LMBJ gives CaMgTe2 in R-3m a direction-averaged hole mass mh (harmonic mean) of 0.418 m0.
r2SCAN meta-GGA predicts that Ag2PbO2 in C2/c has a shortest Ag–X distance (X in the first shell) of 2.095 angstrom and a d_max from Ag to its first coordination shell of 2.097 angstrom.
r2SCAN meta-GGA gives BaMgBO3F in P-6 a density of 4.214 g/cm³, a mean NN distance of 1.758 angstrom, a cell parameter a of 5.160 angstrom, a unit cell dimension c of 4.092 angstrom and a Mg-site bond length averaged over the 5 nearest neighbours of 2.006 angstrom.
HSE06 hybrid DFT gives rock-salt YN in Fm-3m (+3% uniaxial strain along [001], other dimensions held) a computed minimum direct energy gap of 1.573 eV, an E(ε) − E(0) of 12.11 meV atom⁻¹ and a σ (uniaxial, tension positive) of 8.348 GPa. In the lab, unstrained YN (Fm-3m) shows a smallest direct gap of 1.45 eV (powder, optical absorption edge).
r2SCAN meta-GGA predicts that Si2CN4 in Aea2 (-0.5% biaxial strain in the (001) plane) has a lowest optical-branch frequency at the BZ center (negative for an imaginary mode) of 88.73 cm-1, a direction-averaged optical dielectric constant of 3.342 and a directionally averaged long-wavelength refractive index of 1.828.
GGA-PBEsol predicts that AuPdCuSn in I-4m2 has a room-temperature resistivity of 17.4 μΩ·cm.
GGA-PBEsol predicts that CdBe3S3Se in Pmm2 (-1.5% uniaxial strain along [100]) has an E(ε) − E(0) of 1.553 meV atom⁻¹ and a σ (uniaxial, tension positive) of -1.841 GPa.
GGA-PBEsol predicts that Sn2GeSiO8 in C2/m has a directionally averaged long-wavelength refractive index of 2.086.
N12 predicts that rock-salt SrO in Fm-3m (+2.4% [001]/[110] shear strain) has a computed minimum direct energy gap of 3.446 eV. In experiments on unstrained SrO (NaCl type, Fm-3m), the smallest direct gap is 5.79 eV (single crystal, 2 K, direct gap at X point).
DFT-LDA gives CoPtSi in F-43m (lattice fixed to that of IrPtSi) (remark: without LO-TO splitting) a highest optical phonon frequency at Γ of 325 cm-1.
DFT-LDA gives Ba2AgP in R3m a direction-averaged hole mass mh (harmonic mean) of 0.739 m0, an isotropic shear modulus μ (Hill approximation) of 13.83 GPa, a VRH Young's modulus of 36.15 GPa, a C11 of 46.60 GPa and a C12 of 25.77 GPa.
BEEF-vdW predicts that Zr6Nb in R-3 has an electronic density of states near the Fermi level (within about 0.2 eV) of 1.469 states/eV per atom.
rMGGAC gives L12 PtCu3 ([110] axis strained uniaxially by +2%) (remark: doubtful: the run may have ended in a false, metastable or unconverged electronic or spin state) an electronic density of states near the Fermi level (within about 0.2 eV) of 0.430 states/eV per atom and a mean Fermi velocity ⟨vF⟩ of 6.123 10⁵ m/s.
rVV10 predicts that ordered HfBr2.5Cl0.5 in Amm2 has a ΔEf of -1.61 eV atom⁻¹.
optB88-vdW gives ordered LiBa0.5Ca0.5As in P-3m1 a ΔEf of -1.19 eV atom⁻¹.
GGA-PBEsol gives Hf3ZrCN3 in Pm-3m (remark: without LO-TO splitting) a highest optical phonon frequency at Γ of 573 cm-1.
r2SCAN meta-GGA gives ordered K0.5Rb1.5TlI3 in C2 a direction-averaged optical dielectric constant of 3.332 and a directionally averaged long-wavelength refractive index of 1.825.
PET-MAD-S 1.6 (machine-learned potential) predicts that NH4At in Imm2 (remark: without LO-TO splitting) has a highest optical phonon frequency at Γ of 3442 cm-1.
HSE06 hybrid DFT predicts that Ba5P4 in Cmce (+3% biaxial strain in the (001) plane) has a computed minimum direct energy gap of 1.745 eV.
PET-MAD-S 1.6 (machine-learned potential) predicts that InGa3PSb3 in P3m1 has a cell volume per atom of 28.2 A^3/atom.
r2SCAN meta-GGA predicts that MgZn5S2Te4 in P3m1 has a density of 4.887 g/cm³, a mean NN distance of 2.513 angstrom, a cell parameter a of 4.193 angstrom, a unit cell dimension c of 20.66 angstrom and a Zn-site bond length averaged over the 4 nearest neighbours of 2.550 angstrom.
DFT-LDA predicts that MnNi5 in P-6m2 has a cell volume per atom of 10.0 A^3/atom.
GGA-PBEsol predicts that WRuAg2 in Amm2 has a ΔEf of 0.56 eV atom⁻¹.
HSE06 hybrid DFT predicts that Ga5AlP4As2 in P3m1 ([11-20] axis strained uniaxially by +1%) has a cell volume per atom of 21.7 A^3/atom.